Computed values

At the DFT (PBEsol) level, BaZrHf₂O₇ (C2, No. 5) (remark: without LO-TO splitting) shows an ω_max(Γ) of 748 cm⁻¹. At the LAK level, Sn5Pb4Si3 (P3m1) (at 0.5 GPa) shows a DOS within ~0.4 eV of EF of 0.170 states/eV per atom. At the SCAN+rVV10 level, CuAl2-type FeSn₂ (-2.4% biaxial strain in the (001) plane) (remark: doubtful) shows an energy difference ΔE with respect to the unstrained lattice of 9.709 meV per atom and an average in-plane stress (tensile positive) of -5.084 GPa. According to HSE06 hybrid DFT, Rb₂PdF₃I (Amm2, No. 38) has a calculated electronic band gap of 2.13 eV. According to HSE06 hybrid DFT, Pt₄Ge (P1̄, No. 2) has a calculated electronic band gap of 0.00 eV. At the HSE06+D3 level, Bi3SbSe2Te4 (Pm) (+2% biaxial strain in the (010) plane, other dimensions held) shows a calculated minimum direct band gap of 0.713 eV. At the SCAN level, purple plague (AuAl₂) (-2% biaxial strain in the (111) plane) shows a mean atomic volume of 17.3 Å³/atom. Measurements on unstrained AuAl2 (Fm-3m) find a volume of 18.00 Å³/atom (diffraction). At the DD-r2SCANH level, Rb₂NaCoH₆ (P3̄m1, No. 164) (+1.2% shear strain between [0001] and [1-100]) shows a calculated electronic band gap of 6.14 eV. At the DFT (PBEsol) level, WIr₄ (I4/m, No. 87) shows a DOS within ~0.2 eV of EF of 0.823 states/eV per atom. At the PBEsol+D3(BJ) level, Li₂TeCl₆ (P3̄1m, No. 162) (+4.5% uniaxial strain along [1-100]) shows a calculated electronic band gap of 2.44 eV. At the r2SCAN+SOC level, TiPo (P6₃/mmc, No. 194) shows a mean atomic volume of 23.8 Å³/atom. As measured, it has a volume of 22.66 Å³/atom (diffraction). At the DFT (PBEsol) level, CrCu₂ (I4/mmm, No. 139) (remark: not the ground state; doubtful; without LO-TO splitting) shows an ω_max(Γ) of 274 cm⁻¹. According to MACE-MPA-0 (machine-learned potential), VMnFeIn (F4̄3m, No. 216) has a minimum optical phonon frequency ω_min at the Γ point (imaginary modes negative) of 168.1 cm⁻¹. At the HSE06 hybrid DFT level, IrNi₆Au (P4/mmm, No. 123) shows a net spin moment of 0.84 μB/atom. According to PET-MAD-S 1.6 (machine-learned potential), SrPdCl6 (R-3m) (remark: doubtful: it relaxed to a cell whose proportions differ from the given one's by over 8%) has a bulk modulus of 12 GPa. According to HSEsol, ZnWO4 (P2/c) has a calculated electronic band gap of 4.26 eV.